| crystal | space group | case | theory | result | expt. |
|---|---|---|---|---|---|
| Na3Ti8O16 | Pm | - | r2SCAN | formation energy -3.08 eV/atom | - |
| U2NiGe2 | C2/m | (2 0 -1) face | r2SCAN | work function 2.68 eV | - |
| BaIn2O4 | Pnma | - | HSE06 | calculated band gap 3.41 eV | BaIn2O4 (monoclinic, P21/c): band gap = 2.8 eV (powder, diffuse reflectance) |
| HgCdSeS | I212121 | - | r2SCAN | formation energy -0.50 eV/atom | - |
| MgVO3 | Cmcm | temperature: 300, mass of: V, mass: 200.0 | Boltzmann equation in r²SCAN, with V's mass set to 200 | mean width of the phonons, as a share of their frequency, at 300 K by the Boltzmann equation in r2SCAN, with one element's mass changed 2.11 %; share of the lattice thermal conductivity that is tunnelling between modes at 300 K by the Boltzmann equation in r2SCAN, with one element's mass changed 1.82 %; share of the heat-carrying phonons' scattering that is by four-phonon collisions at 300 K by the Boltzmann equation in r2SCAN, with one element's mass changed 18.8 %; free path beyond which half of the heat is carried at 300 K by the Boltzmann equation in r2SCAN, with one element's mass changed 104.9 nm | - |
| CaMgPt | Pnma | - | r²SCAN, harmonic | lowest optical phonon at Γ (negative if imaginary) by r2SCAN 61 cm⁻¹; highest phonon at Γ without the LO shift by r2SCAN 268 cm⁻¹; lowest phonon among the waves that double the cell (negative if imaginary) by r2SCAN 40 cm⁻¹; most imaginary phonon (negative, or 0 if there is none) by r2SCAN 0 cm⁻¹; top of the phonon spectrum by r2SCAN 280 cm⁻¹; mean phonon frequency by r2SCAN 158 cm⁻¹ | - |
| Sr2Au9Zn3 | C222 | (0 2 1) face | r²SCAN+rVV10 | work function 3.87 eV | - |
| Ti4C3N | R-3m | - | G₀W₀@r²SCAN | lifetime of electrons at 2 eV by G0W0 8.6 fs; inelastic mean free path of electrons at 2 eV by G0W0 2.7 nm; inelastic mean free path of electrons at 5 eV by G0W0 0.8 nm; lifetime of holes at 2 eV by G0W0 18.2 fs; inelastic mean free path of holes at 2 eV by G0W0 9.7 nm | - |